Computed values

| formula | symmetry | theory | mean atomic volume [Å^3/atom] | measured |
|---|---|---|---|---|
| AgTl3Te2 | P21/c, monoclinic | DFT (PBEsol) | 29.6 | volume = 30.15 Å³/atom (diffraction) |
| Cu4SnSiSe2Te4 | Cm | AM05 | 25.8 | - |